Computed values

| formula | symmetry | case | experimental value | functional | remark | intrinsic resistivity at 300 K [μΩ cm] |
|---|---|---|---|---|---|---|
| Zr | Fm-3m | - | Zr (hexagonal, P63/mmc): resistivity = 40 μΩ cm (273 K) | DFT (PBEsol) | doubtful | 31 |
| RuAl | Pm-3m | on the lattice of RuSi | unstrained RuAl (Pm-3m): resistivity = 14.3 μΩ cm (polycrystal, 300 K, van der Pauw) | r2SCAN meta-GGA | - | 5 |
| WMoN | R3m | on the lattice of TaMoN | - | DFT (PBEsol) | - | 41 |
| B2 TiRu | Pm-3m | -0.5% biaxial strain in the (001) plane | - | DFT (PBEsol) | - | 5 |